Simulation summary

When SnGe2F8 [P21/c] is calculated with r²SCAN+rVV10, the magnetization M is 0.00 μB/atom.
We ran r²SCANh on VNi24Mg11O36 [Cmmm] and found that its theoretical density is 5.84 g/cm3 and its formation energy with respect to competing phases is 18 meV/atom.
When NbAcO4 [I4_1/a] is calculated with r²SCAN+rVV10, the bulk elastic modulus is 113 GPa.
When Ti16O31 [Imm2] is calculated with r2SCAN, the bulk elastic modulus is 177 GPa.
We ran r2SCAN on Hf2Y3Ge3 [P6_3/mcm] and found that its bulk elastic modulus is 97 GPa.
We ran r2SCAN on the (100) surface of BaGe [P2_12_12_1] and found that its γ_surf is 0.50 J/m².
When Au13Cu2 [P-1] is calculated with r2SCAN, the volume is 16.8 Å3/atom.
We ran r2SCAN on VTa3N4 [P-6m2] and found that its formation energy is -1.30 eV atom⁻¹.
We ran r2SCAN on HfGd2SrO6 [Cmc2_1] and found that its bulk elastic modulus is 122 GPa.
We ran r²SCAN+rVV10 on AgSmTe2 [Pnma] and found that its volume is 28.6 Å3/atom.
When NaLiLa4Co2O12 [R-3] is calculated with r2SCAN, the theoretical density is 6.39 g/cm3, the formation energy with respect to competing phases is 26 meV/atom and the cohesive energy is 5.63 eV atom⁻¹.
We ran r²SCAN+rVV10 on IrCuTe4 [R-3] (no spin) and found that its theoretical density is 9.11 g/cm3, its cohesive energy is 3.81 eV atom⁻¹ and its density of states at the Fermi level is 0.248 per eV per atom.
We ran DD-r²SCANH with spin-orbit coupling on ordered MgSe0.75S0.25 [P-43m] and found that its Eg^dir − Eg (DD-r2SCANH) is 0.00 eV.
We ran r2SCAN on LuScPd [I41/amd] and found that its formation energy is -0.66 eV atom⁻¹.
When TiV2WO10 [P21] (element: Li) is calculated with r²SCAN+U, the mean lithium binding energy at interstitial sites is 2.43 eV, the average Li intercalation voltage is 2.43 V, the ΔV/V0 on Li insertion is -2.8 %, the lithium atoms accommodated per host formula unit is 1 and the energy above competing phases after full Li insertion is 67 meV/atom.
When VNb3O10 [C2/c] is calculated with r2SCAN, the magnetization M is 0.00 μB/atom.
When rock-salt ZnS [Fm-3m] is calculated with G0W0 with the Wannier-Mott model (from r²SCAN) (remark: estimated for the indirect exciton, with the direct one at 3.48 eV, and with the binding by the Wannier-Mott model), the theoretical G0W0+BSE optical gap is 0.85 eV. When ZnS (phase not stated) is measured, the band gap is 3.68 eV (300 K, direct).
When InTa2Na [P4/nmm] is calculated with r²SCAN+rVV10, the magnetization M is 0.00 μB/atom.
We ran r2SCAN on the (11-20) surface of Sn4AgPt3 [P6_3/mmc] and found that its γ_surf is 1.02 J/m².
We ran the study of doping limits (r²SCAN+rVV10, against HSE06's band edges) on Hg2MgSe2S [Cmc2_1] and found that its n-type doping limit below the conduction band minimum is -0.45 eV and its p-type pinning level E_pin − E_VBM is 0.22 eV.
We ran r²SCAN+rVV10 on InBiO4 [P2/c] and found that its magnetization M is 0.00 μB/atom.
When YGeNbO6 [P2_1/c] is calculated with HSE06, the theoretical smallest direct gap is 4.71 eV and the theoretical electronic band gap Eg with SOC included is 4.62 eV.
When FeCaO4 [I4_1/amd] is calculated with r2SCAN, the maximum on-site magnetic moment is 1.23 μB, the saturation magnetic polarisation Js is 0.00 T and the E(lowest non-FM order) − E(FM) is -24 meV per magnetic atom.
When PbAsO2I [Cc] is calculated with HSE06+D3, the volume is 21.0 Å3/atom.
When In2CdGeN4 [I-42m] is calculated with HSE06, the theoretical band-gap energy is 1.16 eV.
When Gd2Si2O7 [Pnma] is calculated with r2SCAN, the theoretical density is 5.51 g/cm3, the formation energy with respect to competing phases is -22 meV/atom and the cohesive energy is 6.83 eV atom⁻¹. Measurements on Gd2Si2O7 (phase not stated) find a density of 5.34 g/cm³.
We ran derived from HSE06, and from the study of doping limits (r²SCAN+rVV10, against HSE06's band edges) on o-SiP2 [Pnma] and found that its doping-limit window width is 2.46 eV.
When AgAsS2 [P-1] is calculated with r²SCAN+rVV10, the volume is 21.8 Å3/atom. As measured, AgAsS2 (R-3) has a volume of 21.44 Å³/atom (diffraction).
We ran r2SCAN on eta-Cu3Ti3O and found that its volume is 12.4 Å3/atom. As measured, it has a volume of 12.68 Å³/atom (diffraction).
When Mg2SrP2 [P-3m1] is calculated with HSE06, the formation energy is -1.09 eV atom⁻¹.
We ran r²SCAN+rVV10 on the (11-20) surface of ordered In0.6Ga0.4As [R3m] and found that its valence band maximum below the vacuum level is 5.14 eV.
When PdMgTeO6 [P321] is calculated with r2SCAN, the formation energy is -1.35 eV atom⁻¹.